Computed values

Experimentally, Ni31Si12 (P321) has a = 6.671 Å (trigonal P321, diffraction). According to PBE+D3, Ni31Si12 (P321, no. 150) has an a-axis lattice constant of 6.597 angstrom and a unit-cell edge length c of 12.139 angstrom.
According to AM05, NaV2O4 (C2/c, no. 15) has an a-axis lattice constant of 12.066 angstrom, a b of 5.556 angstrom, a unit-cell edge length c of 4.843 angstrom and a β of 105.15 deg.
Experiment gives Rh2S3 (Pbcn) a = 8.462, b = 5.985, c = 6.138 Å (diffraction, on the paper's own axes). At the vdW-DF-cx level, Rh2S3 (Pbcn) shows an a-axis lattice constant of 8.455 angstrom, a b of 5.985 angstrom and a unit-cell edge length c of 6.122 angstrom.
Experiment gives YS (Fm-3m) a = 5.466 Å (NaCl type). At the MS2 level, rock-salt yttrium monosulfide (Fm-3m, no. 225) shows an a-axis lattice constant of 5.512 angstrom.